formula & space group & method & result & observed \\
\hline
Ba2Hf6N9 & P-31m & r²SCAN, harmonic & lowest zone-center optical phonon frequency from r2SCAN (imaginary modes shown as negative) 69 cm⁻¹; largest vibrational wavenumber at the Brillouin-zone centre (r2SCAN, LO shift omitted) 619 cm⁻¹; min. cell-doubling phonon freq. (r2SCAN, imaginary as negative) 35 cm⁻¹; largest imaginary phonon frequency (r2SCAN, given as negative, 0 if none) 0 cm⁻¹; phonon cutoff frequency from r2SCAN 661 cm⁻¹; r²SCAN mean phonon frequency 325 cm⁻¹ & - \\
fluorite-type SnO2 & Fm-3m & r²SCAN, harmonic & lowest zone-center optical phonon frequency from r2SCAN (imaginary modes shown as negative) 316 cm⁻¹; largest vibrational wavenumber at the Brillouin-zone centre (r2SCAN, LO shift omitted) 544 cm⁻¹; min. cell-doubling phonon freq. (r2SCAN, imaginary as negative) -302 cm⁻¹; largest imaginary phonon frequency (r2SCAN, given as negative, 0 if none) -302 cm⁻¹; phonon cutoff frequency from r2SCAN 664 cm⁻¹ & SnO2 (rutile (cassiterite), P42/mnm): highest zone-centre phonon = 773 cm⁻¹ (Raman) \\